First-principles data

[DFT (PBEsol)] wurtzite CdSe (space group P63mc), (11-20) in-plane biaxial strain of +1.6%: calculated band-gap energy = 0.4 eV [measured: unstrained CdSe (hexagonal, P63mc): band gap 1.74 eV]
[DFT (PBEsol)] monoclinic InGa2Al3P6 (indium gallium aluminum phosphide) (space group Pm): calculated band-gap energy = 1.3 eV
[DFT (PBE)] monoclinic ordered Ba0.5Sr0.5P2O6 (space group P2/m), applied [100]–[010] shear of +2.25%: calculated band-gap energy = 5.3 eV
[PBEsol+D3(BJ)] t-Te, (11-20) in-plane biaxial strain of +1.5%: calculated band-gap energy = 0.0 eV [measured: unstrained Te (P3121): band gap 0.33 eV]
[DFT (LDA)] ScSn2 (space group Fd-3m): calculated band-gap energy = 0.0 eV
[HSE06@PBE] trigonal Na4PtPdC4 (sodium platinum palladium carbide) (space group P-3m1): calculated band-gap energy = 1.3 eV
[PBE0@PBE] cubic ordered Mg0.75Zn0.25Te (space group P-43m), (111) in-plane biaxial strain of -1%: calculated band-gap energy = 3.3 eV
[r2SCAN+D3(BJ)] trigonal ordered WS0.75SeTe0.25 (space group P3m1), under 0.5 GPa: calculated band-gap energy = 0.6 eV
[DFT (PBE)] trigonal InGaAlP3 (indium gallium aluminum phosphide) (space group P3m1), (0001) in-plane biaxial strain of +2%: calculated band-gap energy = 1.0 eV
[DFT (LDA)] orthorhombic ordered GaAs0.5Sb0.5 (space group Pmn21): calculated band-gap energy = 0.0 eV [measured: GaAs0.5Sb0.5 (alloy, F-43m): band gap 0.81 eV]
[PBE0@PBE] beta-Sn3N4 (space group P63/m): calculated band-gap energy = 2.0 eV [measured: Sn3N4 (γ, spinel, Fd-3m): band gap 1.55 eV]
[HSE06@PBE] 2H-SiC (space group P63mc), input structure: wurtzite (B4): calculated band-gap energy = 3.2 eV [measured: band gap 3.2 eV (2H)]
[GW (G0W0@PBE)] InAlN2 (space group P3m1): calculated band-gap energy = 1.9 eV [measured: Al0.5In0.5N (alloy, wurtzite, P63mc): optical gap 2.56 eV (film, sputtered on sapphire, degenerate n-type 10^20-10^21 cm-3, Burstein-Moss shifted)]
[DFT (r2SCAN)] rhombohedral ordered YIn0.5Ga0.5O3 (space group R3): calculated band-gap energy = 3.5 eV
[HSE06@PBE] hexagonal NaMgP (sodium magnesium phosphide) (space group P63mc): calculated band-gap energy = 1.7 eV
[DFT (PBE)] monoclinic ordered Zn0.5Cd0.5S0.5Se0.5 (space group Pm), uniaxially strained by -2% along [010]: calculated band-gap energy = 0.8 eV [measured: Zn0.5Cd0.5S0.5Se0.5 (wurtzite, P63mc): band gap 2.45 eV (film, 300 K, optical transmission)]
[TPSS] trigonal K2BaMgP2O8 (space group P-3m1), (0001) in-plane biaxial strain of -0.5%: calculated band-gap energy = 5.8 eV
[DFT (PBE)] TiS2 (titanium sulfide), atomically thin sheet, constrained to the TiSe2 lattice: calculated band-gap energy = 0.4 eV
[HSE06@PBE] Al2PAs (space group P3m1), at 1 GPa: calculated band-gap energy = 2.3 eV
[rSCAN] tetragonal SrAl2ZrO6 (strontium aluminum zirconium oxide) (space group P4/mmm): calculated band-gap energy = 2.1 eV
[hybrid DFT (HSE06)] InN (indium nitride): calculated band-gap energy = 0.7 eV [measured: band gap 0.7 eV (photoluminescence)]
[DFT (LDA)] hexagonal NaNbSe2 (sodium niobium selenide) (space group P63/mmc), (0001) in-plane biaxial strain of +2.4%: calculated band-gap energy = 0.4 eV
[DFT (PBEsol)] tetragonal intermetallic Fe2Pt3Ni3 (space group P4mm), (001)-plane biaxial strain: +2%, cell clamped out of plane: calculated band-gap energy = 0.0 eV
[DFT (r2SCAN)] orthorhombic ordered In0.5Al0.5As0.75P0.25 (space group Amm2): calculated band-gap energy = 1.4 eV